First-principles data

Within SevenNet-l3i5 (machine-learned potential), orthorhombic AuFe3Ni8 [Pmmm] is found to have a V/N of 11.7 A^3/atom.

Within PBEsol, orthorhombic LaO6V2Y [Pmn21] is found to have a V/N of 11.4 A^3/atom.

Measurements on unstrained Cu2S3Sn (Cc) find a volume of 20.11 Å³/atom (diffraction). Within r2SCAN, mohite (Cu2S3Sn) (-1.2% biaxial strain in the (001) plane) is found to have a V/N of 19.7 A^3/atom.

monoclinic NbSe5Te3W3 [Cm] (+2% biaxial strain in the (100) plane) was studied in rev-vdW-DF2, where its V/N equals 24.0 A^3/atom.

Experimentally, unstrained AgI (P6mm) has a volume of 34.45 Å³/atom (diffraction). Within PET-OMAD-S+D3(BJ) (machine-learned potential), rocksalt AgI (+1.6% biaxial strain in the (001) plane) is found to have a V/N of 26.0 A^3/atom.

In experiments on Ru2FeSn (Fm-3m), the volume is 14.91 Å³/atom (diffraction). Within r2SCAN, Ru2FeSn [Fm-3m] is found to have a V/N of 14.8 A^3/atom.

Experiment gives NY (Fm-3m) a volume of 14.65 Å³/atom (diffraction). Within LDA, rocksalt NY is found to have a V/N of 14.0 A^3/atom.

monoclinic AlAs5In6P2 [Cm] was studied in PET-OMat-S (machine-learned potential), where its V/N equals 27.8 A^3/atom.

Within r2SCAN, Cu4ICl3 [P-43m] (-2% biaxial strain in the (111) plane) is found to have a V/N of 20.7 A^3/atom.

Within PBEsol, rhombohedral MgO8Ti4 [R-3m] is found to have a V/N of 11.1 A^3/atom.

orthorhombic NiP2Ta [Pnma] was studied in PBE, where its V/N equals 13.8 A^3/atom.

Measurements on unstrained As (R-3m) find a volume of 21.53 Å³/atom (diffraction). Within LDA, gray As [R-3m] (+2.4% uniaxial strain along [1-100]) is found to have a V/N of 20.7 A^3/atom.

As measured, unstrained SiO2 (P3221) has a volume of 12.55 Å³/atom (diffraction). Within PBE, α-quartz SiO2 [P3121] (-1% biaxial strain in the (0001) plane) is found to have a V/N of 13.2 A^3/atom.

Experiment gives unstrained MnZn3 (Pm-3m) a volume of 14.38 Å³/atom (diffraction). tetragonal MnZn3 [P4/mmm] (-0.8% biaxial strain in the (001) plane) was studied in LDA, where its V/N equals 12.6 A^3/atom.

Ta3Al5 [Pmmm] (-1.2% biaxial strain in the (010) plane) was studied in PBE, where its V/N equals 16.2 A^3/atom.

Within PW91, MgIr2Al [Fm-3m] is found to have a V/N of 14.3 A^3/atom.